Calculations on silicon ditelluride (SiTe2) [I-42d] (+1.6% axial strain in the [001] direction) with HSE06 hybrid DFT yield a calculated direct band gap of 2.228 eV. With HSE06 hybrid DFT, we obtain for NaLaAuAs [F-43m] a calculated band gap of 0.50 eV. Calculations on ScZr2Al [P4/mmm] with r2SCAN meta-GGA yield a volume per atom of 21.6 Å^3/atom. Calculations on CdMg4S4Se [I-4m2] with DFT (PBEsol) (remark: doubtful) yield a harmonic average of the effective mass of holes over crystal directions of 0.580 m0. With HSE06 hybrid DFT, we obtain for Li2Na2HfTe4 [C222] an effective mass of electrons of 1.21 m0. Calculations on Sn2Cu [C2/c] with DFT (PBEsol) yield a volume per atom of 21.5 Å^3/atom. With DFT-LDA, we obtain for SrPt2Cu3 [P6/mmm] a calculated band gap of 0.00 eV. With DFT (PBEsol), we obtain for CaZnGa3 [I-4m2] a second-order elastic constant C33 of 147.2 GPa, a second-order elastic constant C44 of 43.42 GPa, a Poisson's ratio from the Hill-averaged bulk and shear moduli of 0.245, a speed of sound (longitudinal, polycrystalline) of 4.553 km s⁻¹, a S-wave velocity of the polycrystalline material of 2.647 km s⁻¹ and a Debye temperature (elastic) of 329.2 K. With DSH, we obtain for CsCdYF6 [P312] (using the RbCdYF6 cell parameters) a calculated band gap of 11.19 eV. With r2SCAN meta-GGA, we obtain for PdAuCu [I4mm] (using the PdAuAg cell parameters) a (ρλ)_ab of 8.635 10⁻¹⁶ Ω m² and a product of resistivity and electron mean free path along the c direction of 11.41 10⁻¹⁶ Ω m². In experiments on AgAlS2 (P3m1), the volume is 18.14 Å³/atom (diffraction). Calculations on silver aluminium sulfide (AgAlS2) [R-3m] with WC yield a volume per atom of 19.3 Å^3/atom. With DFT (PBEsol), we obtain for Ga3Al2N4P [Cm] a lowest Γ-point phonon frequency excluding acoustic modes (imaginary reported as negative) of 101.2 cm-1.